Computed values

When Eu2Ni2Sn (space group P4/mbm) is calculated with PBE+U, the energy of formation is -0.25 eV/atom. We ran PW91 on AlAsNi2 (space group Pmc21) (+1% (100) biaxial strain) and found that its density of states within about 0.2 eV of the Fermi level is 0.394 states/eV per atom, its energy relative to the unstrained cell is 1.116 meV/atom and its mean in-plane stress, positive in tension is 1.312 GPa. When alpha-quartz SiO2 (space group P3221) is calculated with RPBE (remark: doubtful: it includes the strain energy of another functional's geometry), the energy relative to the rutile structure is -219.1 meV/atom. When C2ScTi (space group R-3m) is calculated with DFT-PBEsol, the volume is 11.1 Å³/atom. We ran DFT-PBE on AlGaIn2N4 (space group P3m1) and found that its lattice constant a is 3.367 Å, its lattice constant c is 11.06 Å, its density is 5.845 g/cm³, its mean distance to the nearest neighbour is 1.992 Å, its shortest distance from In to its first shell of neighbours is 2.120 Å and its longest distance from In to its first shell of neighbours is 2.206 Å. We ran PET-OMat-S (machine-learned potential) on Al2SbBi (space group Pm) (Pm order with 44% unlike pairs) and found that its bulk modulus is 44 GPa. When H6LaLu (space group R-3m) is calculated with DFT-PBE, the energy of formation is -0.52 eV/atom. We ran DFT-PBE on Na4SnS4 (space group P-421c) (-1% uniaxial strain along [110]) and found that its volume is 24.3 Å³/atom. When Br3CdRb (space group Pm-3m) is calculated with SevenNet-0 (machine-learned potential), the energy of formation is -1.32 eV/atom. As measured, Br3CdRb (Pnma) has a formation enthalpy of -727 kJ/mol (by solution calorimetry). When CoCu2In6Pd3 (space group P2/m) is calculated with DFT-r2SCAN, the density of states within about 0.4 eV of the Fermi level is 0.431 states/eV per atom, the spin polarisation near the Fermi level is -19.66 % and the largest spin moment on one atom is 1.331 μB. When ordered NiSe0.5Te0.5 (space group P-3m1) is calculated with DFT-PBE (remark: doubtful), the density of states within about 0.2 eV of the Fermi level is 0.599 states/eV per atom. We ran DFT-PBEsol on ordered Sn0.125Ge0.875 (space group Cm) (+2% (001) biaxial strain) and found that its longest distance from Sn to its first shell of neighbours is 2.661 Å and its strain normal to the (001) plane is -1.318 %. When Hg6SSe2Te3 (space group P3m1) is calculated with PET-OMat-S (machine-learned potential), the shear modulus (Hill average) is 13.29 GPa, the Young's modulus (Hill average) is 35.51 GPa, the elastic constant C11 is 57.79 GPa, the elastic constant C12 is 25.69 GPa, the elastic constant C13 is 23.10 GPa and the elastic constant C33 is 64.79 GPa. We ran PET-OMAD-S (machine-learned potential) on a sheet of MoTe2 (+0.75% in-plane uniaxial strain perpendicular to the shortest lattice vector) and found that its energy relative to the unstrained cell is 0.525 meV/atom and its uniaxial stress, positive in tension is 0.623 N/m. When AuCdSb (space group P4/nmm) (P = 3 GPa) is calculated with DFT (LDA), the density of states at the Fermi level is 0.253 states/eV per atom. We ran WC on MoS9W2 (space group Cmmm) and found that its volume is 27.3 Å³/atom. We ran DFT-PBEsol on CoNi4Si10 (space group I4/m) (+2% biaxial strain in (001), no Poisson relaxation) (remark: doubtful) and found that its energy relative to the unstrained cell is 11.09 meV/atom. When CO2 (space group C2/c) is calculated with DFT-PBEsol, the density is 3.526 g/cm³, the mean distance to the nearest neighbour is 1.376 Å, the lattice constant a is 6.027 Å, the lattice constant b is 10.51 Å, the lattice constant c is 6.035 Å and the β of the conventional cell is 119.9 °. Experimentally, CO2 (solid, Pa-3) has a density of 1.6 g/cm³ (solid CO2, low temperature). We ran DFT-PBEsol on body-centered tetragonal OZn (remark: without LO-TO splitting) and found that its top optical phonon is 572 cm-1. As measured, OZn (P63mc) has a highest zone-centre phonon of 551.7 cm⁻¹ (single crystal, 10 K, inelastic neutron scattering). We ran r2SCAN+rVV10 on 1T-Se2Ta (remark: doubtful: it includes the strain energy of another functional's geometry) and found that its energy relative to the trigonal prismatic (2H) structure is 21.60 meV/atom. We ran DFT-PBEsol on AgO6ScSn2 (space group I-42m) and found that its computed smallest direct gap is 1.553 eV. We ran MACE-MPA-0+D3(BJ) (machine-learned potential) on MgO6Zn5 (space group R3) (-1.5% (10-10) biaxial strain) and found that its energy relative to the unstrained cell is 2.884 meV/atom and its mean in-plane stress, positive in tension is -2.478 GPa. We ran MACE-MPA-0 (machine-learned potential) on 2H-CuO2Sc (space group P63/mmc) and found that its lowest optical phonon at the zone centre (negative if imaginary) is 40.39 cm⁻¹. When Al2O6SrZr (space group R32) (P = 12 GPa) is calculated with WC, the computed band gap is 3.58 eV.